{"compound": "Co2HfSi2", "space_group": "I4/mmm", "system": "(100) surface, 5.5 Å film", "method": "DFT (PBEsol)", "WF [eV]": 4.63}
{"compound": "MoSi", "space_group": "P213", "system": "(001) face, 7.3 Å film", "method": "r2SCAN meta-GGA", "WF [eV]": 4.18}
{"compound": "fluorite-type CoSi2", "space_group": "Fm-3m", "system": "(111) face, 18.3 Å film", "method": "DFT (PBE)", "WF [eV]": 4.99, "experiment": "CoSi2 (Fm-3m): work function 4.77 eV (photoemission in ultrahigh vacuum)"}
{"compound": "BaAg2Ga", "space_group": "R-3m", "system": "(11-20) surface, 4.6 Å film", "method": "optB88-vdW", "WF [eV]": 2.85}